Pt₂LaSr₇ (C2), compare: mixture | DFT-PBEsol | V0 (PBEsol) 42.54 Å3/atom | PBEsol formation enthalpy ΔHf at 0 K -0.397 eV per atom
aluminum orthoarsenate (I4₁md), compare: structure | DFT-PBEsol | V0 (PBEsol) 9.06 Å3/atom | PBEsol formation enthalpy ΔHf at 0 K -2.041 eV per atom [expt.: AlAsO4 (P3121): volume 13.66 Å³/atom (diffraction), formation enthalpy -1431.1 kJ/mol (298.15 K)]
lithium aluminium oxide (Pnma), compare: structure | DFT-PBEsol | V0 (PBEsol) 7.77 Å3/atom | PBEsol formation enthalpy ΔHf at 0 K -2.748 eV per atom [expt.: LiAlO2 (P41212): volume 10.52 Å³/atom (diffraction), formation enthalpy -1190 kJ/mol, or -3.08 eV/atom (298 K, Kubaschewski's thermochemical tables)]
Nb₅Zr (P3̄m1), compare: elements | DFT-PBEsol | V0 (PBEsol) 18.17 Å3/atom | PBEsol formation enthalpy ΔHf at 0 K 0.051 eV per atom